Computed values

## NZr2 (P4_2/mnm)
r²SCAN results
calculated band gap Eg: 0.00 eV

## C3V4 (Cmmm)
vdW-DF3-opt1 results
DOS within ~0.2 eV of EF: 0.590 states/eV per atom

## ordered CaAuP0.5As0.5 (P3m1), at 4 GPa
r²SCAN results
lowest optical phonon frequency at Γ (imaginary shown as negative): 23.42 1/cm

## Sc4BS3 (Cmmm)
r²SCAN+rVV10 results
volume per atom: 17.0 Å³ per atom

## ordered Mg0.5Zn0.5La2N2 (Cmmm)
GGA-PBEsol results
remark: doubtful: the cell and its end members may not have kept one structure
E_mix (ref. MgLa2N2 and ZnLa2N2, both I4/mmm): 8.534 meV/atom

## ordered Hf0.5Zr0.5B2 (P6/mmm)
r²SCAN results
DOS within ~0.2 eV of EF: 0.093 states/eV per atom
Hill-averaged shear modulus GH: 248.8 GPa
E_Hill: 561.7 GPa
elastic stiffness coefficient c11: 607.2 GPa
elastic stiffness coefficient c12: 57.83 GPa
elastic stiffness coefficient c13: 122.1 GPa
experiment: Hf0.5Zr0.5B2 (alloy, P6/mmm): Young's modulus = 528.2 GPa (98% dense, micro-indentation)

## Ga3Sr2Zn (Cm)
PET-OMat-S (machine-learned potential) results
lowest optical phonon frequency at Γ (imaginary shown as negative): 62.73 1/cm

## N2VW (P-6)
GGA-PBEsol results
calculated band gap Eg: 0.00 eV